Simulation summary

formula  symmetry  case  functional  remark  result  measured
aluminum (Al)  -  -  revPBE  -  bulk modulus B0 77 GPa  bulk modulus = 72 GPa (298 K)
WVSe4  #187  using the WMoSe4 cell parameters  LDA  -  mean density of states in a window of roughly ±0.2 eV centred on EF 0.395 states/eV per atom; near-EF spin polarization -13.43 %; largest local spin magnetic moment μ_spin 0.645 Bohr magnetons  -
CuGe3Te4  #65  -  SCAN  -  mean density of states in a window of roughly ±0.2 eV centred on EF 0.425 states/eV per atom  -
LaCu2  #191  ε_biax = -0.5% in the (11-20) plane  GGA-PBEsol  -  εzz (z normal to the (11-20) plane) 0.523 %  -
MnCo  P4/mmm  -  MEAM (force field)  -  volume per atom 11.4 Å3/atom  -
ordered Hf0.5Zr0.5N  #123  -  GGA-PBE  -  heat of formation -1.76 eV atom⁻¹  -
PbSi7  #6  -  MACE-MPA-0 (machine-learned potential)  -  heat of formation 0.16 eV atom⁻¹  -
CaTiFe4  #216  -  GGA-PBEsol  doubtful  volume per atom 13.7 Å3/atom  -
ScAlN2  P4/mmm  -  GGA-PBE  -  volume per atom 10.2 Å3/atom  -
NiPdGeSi  #31  -  GGA-PBEsol  -  volume per atom 13.9 Å3/atom  -
CoAl  R-3m  spins alternating (0001) planes  GGA-PBEsol  -  volume per atom 11.9 Å3/atom  -
NaMgAs  #129  ε_biax = -1.5% in the (001) plane  GGA-PBEsol  -  volume per atom 22.3 Å3/atom  unstrained NaMgAs (P4/nmm): volume = 23.26 Å³/atom (diffraction)
HfMoO5  #31  -  revTPSS  -  theoretical band gap 0.81 eV  -
B2Al2Sb3As  R3m  -  PBE+D3  -  mean density of states in a window of roughly ±0.2 eV centred on EF 0.088 states/eV per atom  -
Rb2Na3VO4  #72  -  PBE+U  -  lattice constant a 5.649 angstrom; b 11.10 angstrom; unit cell dimension c 12.24 angstrom  -
Ca2TiMnO6  P4/mmm  -  GGA-PBEsol  not the ground state  magnetization M 0.30 μB per atom  -
Mg4ZrSnSi2N8  #1  -  GGA-PBEsol  -  CBM effective mass 0.35 mₑ  -
MgCd2ZnO4  #156  -  MACE-MPA-0 (machine-learned potential)  without LO-TO splitting  top zone-centre optical mode 559 1/cm  -
magnesium scandium selenide (MgSc2Se4)  -  two-dimensional (2D) nanosheet  HSE  -  ionization potential 6.03 eV  -
HfGe3O8  #38  -  LDA  -  theoretical band gap 1.65 eV  -
InGaPAs  #156  -  optB88-vdW  -  heat of formation -0.26 eV atom⁻¹  -
ordered Si1.5Ge0.5C  #156  -  PET-OMat-S (machine-learned potential)  -  bulk modulus B0 134 GPa  -
ordered Cd0.5Zn0.5Te  #8  -  GGA-PBEsol  -  mh* (harmonic average over directions) 0.188 mₑ  -
Tl2BiSbS4  #12  -  PET-OMAD-S (machine-learned potential)  -  polycrystalline shear modulus in the Voigt-Reuss-Hill approximation 22.04 GPa; modulus of elasticity (Hill average) 56.67 GPa  -